Computed values

Calculations on TaMoN2 (P-3m1) with DFT-r2SCAN yield an average volume per atom of 10.4 Å³/atom.
Calculations on an ultrathin sheet of AsSbSeTe2 with TPSS (remark: doubtful) yield an electron affinity of 4.32 eV.
With TPSS, we obtain for manganese telluride (MnTe) (P63/mmc) (uniaxial [11-20] strain of +2%) (remark: not the ground state) a mean density of states in a window of roughly ±0.2 eV centred on E_F of 0.840 states/eV per atom, a Fermi velocity averaged over the Fermi surface of 3.740 10⁵ m/s, a spin polarization near E_F of -28.71 % and a max. atomic spin moment m_s of 3.701 Bohr magnetons. In experiments on MnTe (P63/mmc), the ordered moment is 4.62 μB (for Mn, at 2 K, by neutron diffraction, on a single crystal).
Calculations on YCl3 (P63/m) (-2.4% uniaxial strain along [0001], other dimensions held) with DFT-r2SCAN yield a conduction-band effective mass of 1.22 m_e.
Calculations on 6H-SiC (P63mc) with DFT-HSE06 yield a computed direct band gap of 4.172 eV. As measured, SiC (cubic, F-43m) has a smallest direct gap of 6.0 eV (300 K).
Calculations on LiSbS3 (R3c) with HSE06@PBE yield a computed band gap E_g of 1.11 eV.
Calculations on β-lithium nitride ((10-10) biaxial strain, ε = +0.75%) with DFT (LDA) yield a static k value of 12.5. In the lab, unstrained Li3N (P6/mmm) shows a static permittivity of 10.5 (in the basal plane, infrared reflectivity).
With DFT-HSE06, we obtain for a sheet of GeBiSbTe4 (+1% biaxial strain in its plane) a computed direct band gap of 0.742 eV.
Calculations on an ultrathin sheet of MoReS4 (uniaxial Δa/a_0 = +1%, with a the shortest lattice vector) with DFT-r2SCAN yield a mean density of states in a window of roughly ±0.2 eV centred on E_F of 0.544 states/eV per atom, a strain energy of 0.289 meV atom⁻¹ and a 2D uniaxial stress σ (positive in tension) of 0.185 N/m.
With PBE+U, we obtain for Pb4AlV3O13 (R3m) a net magnetization of 0.00 μB per atom.
Calculations on α-SnS (Pnma) with GW (G0W0 from PBE) yield a computed band gap E_g of 1.04 eV. Measurements on it find a band gap of 1.08 eV (orthorhombic).
With revPBE, we obtain for an ultrathin sheet of hafnium disulfide (HfS2) an electron affinity of 5.07 eV.
With DFT-r2SCAN, we obtain for SnSi4CGe4 (R3m) an average volume per atom of 20.5 Å³/atom.
With RPBE, we obtain for ZrTi7N4 (Amm2) a mean density of states in a window of roughly ±0.4 eV centred on E_F of 0.546 states/eV per atom.
With optB86b-vdW, we obtain for hexagonal close-packed ruthenium ((0001) biaxial strain, ε = +0.75%) (remark: without LO-TO splitting) an ω_max(Γ) of 261 cm^-1.
With SevenNet-l3i5 (machine-learned potential), we obtain for ordered Zr0.25Ti0.75O2 (C222) a formation enthalpy of -3.10 eV per atom.